DFT results

crystal, symmetry, system, theory, remark, result, experiment
tetragonal LaPt3Sb, No. 107, -, r2SCAN, -, lattice constant a 4.216 Å; lattice constant c 11.81 Å; density 13.38 g/cm³; mean distance to the nearest neighbour 2.688 Å; shortest distance between two atoms 2.556 Å, -
tetragonal Ba3PtO4, No. 139, "Fe_{Pt}, 1 in 4", r2SCAN, -, lattice constant a 6.350 Å; lattice constant c 7.184 Å; mean distance from the doped site to its 4 nearest neighbours 1.902 Å; change in volume per atom -0.585 %, -
tetragonal Hf4FeGa, No. 124, "Al_{Ga}, 1 in 4", r2SCAN, -, lattice constant a 6.435 Å; lattice constant c 5.560 Å; mean distance from the doped site to its 10 nearest neighbours 2.874 Å; change in volume per atom 0.387 %, -
orthorhombic NaLiTe, No. 62, -, HSE06, -, lattice constant a 7.685 Å; lattice constant b 4.566 Å; lattice constant c 8.329 Å; density 3.580 g/cm³; mean distance to the nearest neighbour 2.917 Å; shortest distance between two atoms 2.800 Å, "a = 7.74, b = 4.624, c = 8.406 Å (diffraction, on the paper's own axes)"
Cd3ZnSe2Te2, R3m, "P substituting for Se (site 1 of 2), 1 in 8", r2SCAN, -, lattice constant a 4.374 Å; lattice constant c 43.45 Å; mean distance from the doped site to its 4 nearest neighbours 2.496 Å; change in volume per atom -1.072 %, -
trigonal Ba3ScPb2O9, No. 164, "Cd_{Pb}, 1 in 4", r2SCAN, -, lattice constant a 5.978 Å; lattice constant c 7.343 Å; change in volume per atom -1.027 %, -
cubic AgInBi, No. 216, -, r2SCAN, -, lattice constant a 6.858 Å; density 8.887 g/cm³; mean distance to the nearest neighbour 2.970 Å; shortest distance between two atoms 2.970 Å, -
rhombohedral ordered Mg0.5Zn0.5Sc2O4, No. 160, "In_{Zn}, 1 in 4", r2SCAN, -, lattice constant a 6.233 Å; lattice constant c 14.97 Å; mean distance from the doped site to its 4 nearest neighbours 2.185 Å; change in volume per atom 1.629 %, -
alpha-Sn, No. 227, "W_{Sn}, 1 in 32", r2SCAN, -, lattice constant a 6.543 Å; mean distance from the doped site to its 4 nearest neighbours 2.662 Å; change in volume per atom -1.112 %, -
tetragonal MgMnTe2, No. 115, -, PBEsol, not the ground state, lattice constant a 4.494 Å; lattice constant c 6.303 Å; density 4.362 g/cm³; mean distance to the nearest neighbour 2.724 Å; mean distance from Te to its 4 nearest neighbours 2.745 Å, -
C15 TiCo2, -, "Ca_{Ti}, 1 in 8", r2SCAN, -, lattice constant a 6.637 Å; mean distance from the doped site to its 16 nearest neighbours 2.871 Å; change in volume per atom 2.694 %, -
orthorhombic VZn3Pt5, No. 44, -, r2SCAN, "doubtful: the cells may be in different spin or electronic states, so their differences needn't come from the stated change", lattice constant a 3.658 Å; lattice constant b 8.423 Å; lattice constant c 8.471 Å, -